DFT results

According to DFT-PBE, F8 Nb1 Y1 (#131) has an atomic volume of 20.9 Å^3/atom.

According to DFT (r2SCAN), Li1 O6 P1 Y2 (#14) has an atomic volume of 9.9 Å^3/atom.

According to DFT (r2SCAN), K2 Li4 O3 (#129) has an atomic volume of 11.4 Å^3/atom.

Experiment gives Hg6Si2O7 (C2/m) a volume of 16.74 Å³/atom (diffraction). At the DFT-PBE level, Hg6Si2O7 (C2/m) shows an atomic volume of 18.3 Å^3/atom.